First-principles data

orthorhombic Rb2BaNpO5 (No. 71) | r²SCAN | electron mass (along a) 1.9 m_e | electron mass (along b) 4.6 m_e
Mn3(PO4)2 (P-1) | r²SCAN+U | nearest neighbours (P–O) 1.53 Å | nearest neighbours (Mn–O) 2.08 Å
Rb8Co3O8 (C2/m) | r²SCAN+U | volume 23.5 Å³ per atom
monoclinic TiF3 (No. 15) | HSE | sizes of the largest moments within atomic spheres (Ti) 0.72 μB
monoclinic Rb3Ca2NpS6 (No. 12), neptunium-237 Mössbauer spectra | r²SCAN+rVV10 | isomer shift against NpAl2 (Np) -20 mm/s
ZrCrIn5 (P4/mmm) | r²SCAN | energy of formation -0.13 eV per atom
orthorhombic Sr3Cu9Ga2 (No. 71) | r²SCAN | resistivity times mean free path along worst axis 40.4 ×10⁻¹⁶ Ω m²
Mg4In5Sn2 (P2/m) | r²SCAN | plasma frequency 6.54 eV | rms Fermi velocity 10.5 ×10⁵ m/s | resistivity times mean free path 12.8 ×10⁻¹⁶ Ω m² | lowest plasma frequency 6.07 eV | highest plasma frequency 7.32 eV | resistivity times mean free path along best axis 11.0 ×10⁻¹⁶ Ω m²
orthorhombic Bi24V2O41 (No. 16) | r²SCAN shifted to the HSE06 gap + spin-orbit coupling | theoretical onset above band gap 0.27 eV | onset of direct absorption at 10 per μm 3.68 eV | direct absorption at 589 nm 0.00 per μm | efficiency of an ideal solar cell 0.5 μm thick by direct absorption 7.3 %
rhombohedral LaCu2Zn (No. 166) | r²SCAN | electrons per atom (filled shells, Zn 3d) 10 | band centre from the Fermi level (filled shells, Zn 3d) -7.40 eV
Al2PuCmO6 (Cm) | r²SCAN | electron mass (at 12° from a) 5.7 m_e | electron mass (along b) 5.9 m_e | electron mass (at 12° from the normal to the ab plane) 9.0 m_e
trigonal KBiMnBr6 (No. 163) | r²SCAN+U+rVV10 | energy of formation -1.22 eV per atom
Cs2RbPuBr6 (P21/c) | r²SCAN+U | field gradient Vzz (Cs) -2.55 ×10²¹ V/m² | field gradient's asymmetry (Cs) 0.29 | quadrupole coupling size (Cs) 0.212 MHz | highest NQR line (Cs) 0.045 MHz | field gradient Vzz (Rb) 0.94 ×10²¹ V/m² | field gradient's asymmetry (Rb) 0.12
monoclinic Y2Ag2US6 (No. 12) | r²SCAN | energy above hull 18 meV/atom | cohesive energy 5.00 eV/atom | density 4.95 g/cm³ | formation energy with spin-orbit coupling -1.616 eV/atom
ZrAgInGa (Pmmm) | r²SCAN | field gradient Vzz (Zr) -2.30 ×10²¹ V/m² | field gradient's asymmetry (Zr) 0.85 | quadrupole coupling size (Zr) 9.79 MHz | highest NQR line (Zr) 2.65 MHz | field gradient Vzz (Ag) 5.83 ×10²¹ V/m² | field gradient's asymmetry (Ag) 0.06
trigonal KAgTiF6 (No. 149) | r²SCAN shifted to the HSE06 gap | onset of direct absorption at 1 per μm 4.64 eV | theoretical onset above band gap 0.02 eV | onset of direct absorption at 10 per μm 4.68 eV | direct absorption at 589 nm 0.00 per μm | efficiency of an ideal solar cell 0.5 μm thick by direct absorption 0.0 %
tetragonal SrGaAlSe4 (No. 125) | r²SCAN+rVV10 shifted to the HSE06 gap | refractive index at long wavelengths 2.37 | electronic permittivity 5.60 | refractive index at 589 nm 2.49 | birefringence at long wavelengths 0.159 | birefringence at 589 nm 0.194 | Abbe number 14
triclinic Ti6CBr12 (No. 2) | r²SCAN+U+rVV10 | largest spin moment within a sphere 0.97 μB
monoclinic Y3Pd2Al4 (No. 12) | r²SCAN | unscreened plasma energy of free electrons 2.86 eV | least unscreened plasma energy over polarisations 2.24 eV | lowest plasmon 13.39 eV | plasmonic quality −ε1/ε2 at 633 nm 0.46 | sunlight absorbed by an opaque piece 40 % | daylight through a 10 nm film 34 %
hexagonal Ba3ZrIr2O9 (No. 194), iridium-193 Mössbauer spectra | r²SCAN | isomer shift against Ir metal (Ir) -0.89 mm/s
hexagonal Ti4ZnC3 (No. 194) | r²SCAN | shear modulus 117 GPa | Young's modulus 286 GPa | Poisson ratio 0.22 | density 5.08 g/cm³ | hydrostatic bulk modulus 169 GPa | universal anisotropy index 0.33
monoclinic C2HAgN4O2 (No. 14) | r²SCAN+rVV10 | bulk modulus 28 GPa
orthorhombic SrIrAl4 (No. 63) | r²SCAN | wavelength (dip in reflectance) 400 nm | reflectance (dip in reflectance) 51 %
BaSrPd2 (Amm2) | r²SCAN | bulk modulus 38 GPa
cubic NaRaIrH6 (No. 216) | r²SCAN shifted to the HSE06 gap | onset of direct absorption at 10 per μm 5.40 eV | direct absorption at 589 nm 0.00 per μm | efficiency of an ideal solar cell 0.5 μm thick by direct absorption 0.0 %
orthorhombic CsCuHfS3 (No. 63) | HSE | theoretical least direct gap 1.67 eV | theoretical band gap with spin-orbit coupling 1.67 eV | theoretical least direct gap with spin-orbit coupling 1.67 eV [experiment: band gap = 1.7 eV (powder, diffuse reflectance)]
Ba2SnSbP (P21/m) | r²SCAN+rVV10 shifted to the HSE06 gap | refractive index at long wavelengths 3.31 | electronic permittivity 10.9 | refractive index at 589 nm 3.86 | birefringence at long wavelengths 0.632 | birefringence at 589 nm 0.630 | onset of direct absorption at 1 per μm 0.86 eV
Li3FeO2F2 (P2/c) | HSE | sizes of the largest moments within atomic spheres (Fe) 3.95 μB | sizes of the largest moments within atomic spheres (O) 0.29 μB
orthorhombic Lu2PdO4 (No. 64) | r²SCAN | volume 12.6 Å³ per atom
orthorhombic NiRhPt (No. 63) | r²SCAN | interband ε2 (3 eV) 12 | interband ε2 (5 eV) 5.1
hexagonal ScPt3 (No. 194) | r²SCAN | states at the Fermi level 0.73 per eV per atom
triclinic C7H13ClN2O (No. 2) | HSE | theoretical band gap 4.20 eV